{"formula": "HoPdSb", "sg": "Pnma", "xc": "r2SCAN meta-GGA", "remark": "4f levels left out", "calculated band gap [eV]": 0.00}
{"formula": "KScTe2", "sg": "R-3m", "xc": "r²SCAN+rVV10", "shear modulus [GPa]": 22, "Young's modulus [GPa]": 55}
{"formula": "Pd4Ag4Au", "sg": "I4/mmm", "xc": "r2SCAN meta-GGA", "density [g/cm³]": 12.04, "energy above competing phases [meV/atom]": 6, "cohesive energy [eV/atom]": 3.57, "states at Fermi level [per eV per atom]": 0.41}
{"formula": "ordered Sn0.2Ge0.4Si0.4", "sg": "C2/m", "xc": "r²SCAN+rVV10", "volume [Å³ per atom]": 23.4}
{"formula": "Hf2TiN(103) surface", "sg": "Immm", "xc": "r2SCAN meta-GGA", "work function [eV]": 3.74}
{"formula": "anatase HfO2", "xc": "r2SCAN meta-GGA", "shear modulus [GPa]": 49, "Young's modulus [GPa]": 136, "expt.": "HfO2 (P21/c): shear modulus = 109.2 GPa (powder, sonic resonance at room temperature); HfO2 (monoclinic, P21/c): Young's modulus = 240 GPa (298 K)"}
{"formula": "(NH4)6Tl3Mg8OsF27(0001) surface", "sg": "R-3", "xc": "r2SCAN meta-GGA", "remark": "may be polar", "surface energy [J/m²]": 0.92}
{"formula": "SnPBr", "sg": "I41/a", "xc": "r²SCAN+rVV10", "shear modulus [GPa]": 9, "Young's modulus [GPa]": 23}
{"formula": "Cs4NbAsS3", "sg": "P1", "xc": "HSE06+D3", "calculated least direct gap [eV]": 2.57, "calculated band gap with spin-orbit coupling [eV]": 2.46, "density [g/cm³]": 4.22, "energy above competing phases [meV/atom]": 61}
{"formula": "Fe3GaSi2", "sg": "P6/mmm", "case": "(0001) surface", "xc": "r2SCAN meta-GGA", "surface energy [J/m²]": 2.04}
{"formula": "CdAl3PbAs5", "sg": "P1", "xc": "r²SCAN+rVV10", "energy of formation [eV per atom]": -0.36}
{"formula": "LiCuZnAl", "sg": "F-43m", "xc": "r2SCAN meta-GGA", "net moment [μB per atom]": 0.00}
{"formula": "CuPb2Bi2", "sg": "P4bm", "xc": "r2SCAN meta-GGA", "net moment [μB per atom]": 0.00}
{"formula": "MgAs2O4", "sg": "P42/mbc", "case": "(201) surface", "xc": "r²SCAN+U", "surface energy [J/m²]": 0.50}
{"formula": "β-Ag2Te", "xc": "r2SCAN meta-GGA", "density [g/cm³]": 8.24, "energy above competing phases [meV/atom]": 9, "cohesive energy [eV/atom]": 2.76, "states at Fermi level [per eV per atom]": 0.01, "expt.": "density = 8.5 g/cm³ (hessite), cohesive energy = 2.82 eV per atom (heats of formation)"}
{"formula": "MnSc4AlNb6O24", "sg": "P-1", "case": "(010) surface, on: anion", "xc": "r2SCAN meta-GGA", "adsorption energy of H on an anion [eV]": -1.11}
{"formula": "CsSc2ZrAsTe3", "sg": "R3m", "case": "(0001) surface", "xc": "r2SCAN meta-GGA", "surface energy [J/m²]": 0.35}
{"formula": "BaSr3Te2Se2(01-15) surface", "sg": "R3m", "xc": "r2SCAN meta-GGA", "surface energy [J/m²]": 0.48}
{"formula": "MgBeF4", "sg": "Cmcm", "xc": "r²SCAN+rVV10", "energy of formation [eV per atom]": -3.67}
{"formula": "Hf2Ta5Ge2C6", "sg": "P-3m1", "xc": "r²SCAN+rVV10", "net moment [μB per atom]": 0.00}
{"formula": "NbW2Se2S3Cl", "sg": "Pm", "xc": "the study of doping limits (r²SCAN+rVV10, against HSE06's band edges)", "p-type doping limit above the valence-band top [eV]": -0.70, "n-type doping limit below the conduction-band bottom [eV]": 1.27}
{"formula": "Cs2ZnSnSe4", "sg": "P2/c", "xc": "r²SCAN+rVV10", "net moment [μB per atom]": 0.00}
{"formula": "TlGa3Mo3O11", "sg": "P63mc", "xc": "HSE06 hybrid DFT", "calculated least direct gap [eV]": 2.30, "calculated band gap with spin-orbit coupling [eV]": 2.22}
{"formula": "LiMn6Ge6", "sg": "P6/mmm", "xc": "r2SCAN meta-GGA", "bulk modulus [GPa]": 125}